| Formula | Symmetry | System | Theory | Atomic volume [Å^3/atom] | expt. |
|---|---|---|---|---|---|
| Be3 S4 Te2 Zn3 | P3m1, #156 | - | GGA-PBEsol | 19.3 | - |
| Li2 S2 Sc1 Se2 Tl1 | P1, #1 | - | HSE | 25.0 | - |
| Mo1 O3 W1 | R3c, #161 | - | HSE | 10.3 | - |
| B2 RhGa | - | - | r²SCAN | 13.5 | volume 13.55 Å³/atom (diffraction) |
| Al3P2N | I-4m2 | - | LDA | 16.1 | - |
| As1 Au1 O2 | P2₁/m, #11 | (001) biaxial strain, ε = +0.8% | r²SCAN | 15.7 | - |
| cobalt aluminide | R3̄m, #166 | - | GGA-PBEsol | 11.2 | - |
| Hf4 In6 Mg1 Zn1 | C2/m, #12 | - | r²SCAN | 20.8 | - |
| InGaS2 | I4/mcm | - | LDA | 21.6 | - |
| Ga1 Rh1 Ti1 Zn1 | I4̄m2, #119 | - | r2SCAN+SOC | 14.2 | - |
| Co2 Mn1 Pd1 | P4mm, #99 | - | PET-OMat-S (machine-learned potential) | 12.8 | - |
| CsNaS | P63/mmc | - | r²SCAN | 32.3 | CsNaS (P4/nmm): volume 30.43 Å³/atom (diffraction) |